Calculated properties

crystal & symmetry & case & theory & remark & volume [A^3/atom] & lab value \\
\hline
Cd$_2$SrO$_3$ & Immm, No. 71 & - & DFT (PBEsol) & - & 15 & - \\
BiGaO2S & P4mm & - & r2SCAN+D3(BJ) & - & 16 & - \\
Al4NP2As & R3m & at 6 GPa & GFN1-xTB (tight binding) & - & 18 & - \\
ScK$_2$Cl$_5$ & P4/mmm, No. 123 & - & DFT (r2SCAN) & - & 31 & - \\
rock-salt BaSe & Fm-3m & - & PET-OMAD-S (machine-learned potential) & - & 35 & volume = 35.94 Å³/atom (diffraction) \\
ordered BaSn$_{0.5}$Ge$_{0.5}$ & C2, No. 5 & - & DFT (PBEsol) & - & 35 & - \\
Ga$_5$InSr$_4$Si$_2$ & Imm2, No. 44 & - & r2SCAN+D3(BJ)-ATM & - & 25 & - \\
SrHfO3 & Cmcm & +1.5% biaxial strain in the (010) plane & optPBE-vdW & - & 14 & - \\
wurtzite cadmium monoxide & - & - & SevenNet-0 (machine-learned potential) & - & 17 & CdO (Fm-3m): volume = 12.94 Å³/atom (diffraction) \\
In$_3$AlN$_2$PAs & P1, No. 1 & -2% strain applied along the [001] axis & DFT (PBEsol) & - & 19 & - \\
AgLi$_3$Br$_3$I & Cm, No. 8 & - & DFT (PBEsol) & - & 27 & - \\
rocksalt zinc monosulfide & Fm$\bar{3}$m, No. 225 & - & DFT (PBEsol) & - & 16 & ZnS (16-layer polytype, P63mc): volume = 19.78 Å³/atom (diffraction) \\
Sn2GeS3Se3 & P3m1 & - & HSE06+D3(BJ) & - & 22 & - \\
WHfSe$_2$Te$_2$ & P$\bar{6}$m2, No. 187 & - & rVV10 & - & 26 & - \\
Ru$_2$CaGe$_2$ & I4/mmm, No. 139 & - & hybrid DFT (HSE06) & - & 18 & - \\
InB3As2Sb2 & C2 & - & HSE12 & - & 19 & - \\
GaIr$_2$Sc & Fm$\bar{3}$m, No. 225 & - & DFT (r2SCAN) & - & 15 & - \\
ScPtPd2 & P4/mmm & at 15 GPa & r2SCAN+SOC & - & 15 & - \\
YInSc$_2$N$_4$ & P4mm, No. 99 & - & DFT (r2SCAN) & - & 13 & - \\
Sc3CuAl3Ge2 & P-62m & - & DFT (LDA) & - & 16 & - \\
CMo$_2$ & P$\bar{3}$m1, No. 164 & -1.5% (10$\bar{1}$0) biaxial strain & hybrid DFT (HSE06) & - & 12 & - \\
AlCu$_2$BSe$_4$ & I$\bar{4}$, No. 82 & -3% strain applied along the [001] axis & DFT (r2SCAN) & - & 19 & - \\
Nb$_2$InAlO$_8$ & P2, No. 3 & - & hybrid DFT (HSE06) & - & 11 & - \\
PtAuAgZn & P4mm & - & rSCAN & - & 16 & - \\
Al$_2$AgCuSe$_4$ & I$\bar{4}$, No. 82 & - & DFT (PBEsol) & - & 23 & - \\
Ga$_2$In$_5$Sb$_7$ & I$\bar{4}$m2, No. 119 & - & DFT (PBEsol) & - & 33 & - \\
Sn$_2$NiAuPd & P3m1, No. 156 & - & optB86b-vdW & - & 19 & - \\
Ir$_5$Co$_3$Nb$_4$ & P2/m, No. 10 & - & PET-OMat-S (machine-learned potential) & - & 15 & - \\
titanium digermanide & P6$_2$22, No. 180 & - & HISS & - & 15 & TiGe2 (Fddd): volume = 15.97 Å³/atom (diffraction) \\
gallium(I) chloride & Cmcm, No. 63 & +0.8% strain applied along the [001] axis & r2SCAN+D3(BJ) & doubtful: it relaxed to a cell whose proportions differ from the given one's by over 8% & 25 & - \\
AlTa$_2$Zr$_3$ & Cmmm, No. 65 & - & r2SCAN+rVV10 & - & 20 & - \\
SrPb2Te3 & P-3m1 & - & PET-MAD-S 1.6 (machine-learned potential) & - & 36 & - \\